Computed values

We ran BEEF-vdW on Hf$_4$AsC$_2$S (space group #187) (in the Hf$_4$AuC$_2$S lattice) and found that its density of states within about 0.2 eV of the Fermi energy is 0.303 states/eV per atom.
When SrSnP (space group #129) is calculated with rVV10, the density of states within about 0.2 eV of the Fermi energy is 0.284 states/eV per atom.
When NaGaSTe (space group #9) is calculated with DFT-PBEsol, the calculated smallest valence-to-conduction band gap at the same k-point is 1.976 eV.
We ran DFT-PBEsol on La$_2$O$_2$Se (space group #164) (at 0.5 gigapascals) and found that its lowest zone-centre optic mode frequency (negative when imaginary) is 105.3 cm-1, its directionally averaged lattice thermal conductivity κ$_L$ at 300 K is 11.31 W/mK, its lattice thermal conductivity perpendicular to the c axis at 300 K is 11.98 W/mK, its c-axis lattice thermal conductivity at 300 K is 9.954 W/mK and its κ$_l$,avg (300 K, no isotope scattering) is 11.55 W/mK.
We ran DFT-HSE06 on SrZrAg2Zn2 (space group P-3m1) and found that its bulk modulus B$_0$ is 57 GPa.
We ran r²SCAN0 on ordered Mg$_{0.5}$Zn$_{0.5}$O (space group #115) (under biaxial strain of -3% in the (001) plane) and found that its calculated band gap is 4.5 eV. In experiments on Mg0.5Zn0.5O (alloy), the band gap is 4.5 eV (film).
We ran PET-MAD-S 1.6 (machine-learned potential) on MgCdZn2 (space group I4/mmm) and found that its stiffness matrix element C44 is 10.77 GPa, its polycrystalline Poisson's ratio ν (Hill average) is 0.396, its longitudinal sound velocity v$_l$ (polycrystalline) is 3.543 km/s, its polycrystalline transverse sound velocity is 1.471 km/s and its elastic-constant Debye temperature T$_D$ is 190.8 K.
When Au$_2$Ga$_2$Se$_3$Te (space group #5) is calculated with DFT-HSE06, the average volume per atom is 26 Å^3/atom.
We ran HISS on BeCdHgS3 (space group Cm) and found that its calculated band gap is 2.5 eV.
When GeO$_2$ (space group #33) (under uniaxial strain of +1% in the [100] direction) is calculated with SevenNet-0 (machine-learned potential), the average volume per atom is 16 Å^3/atom. Experimentally, unstrained GeO2 (P42/mnm) has a volume of 9.23 Å³/atom (diffraction).
When SrCa$_2$As$_2$ (space group #164) (under biaxial strain of +2.4% in the (0001) plane) is calculated with mBEEF, the calculated band gap is 2.0 eV.
We ran DFT (LDA) on CaInGeH (space group #156) (remark: without LO-TO splitting) and found that its highest-frequency Γ mode without LO–TO splitting is 1239 cm-1.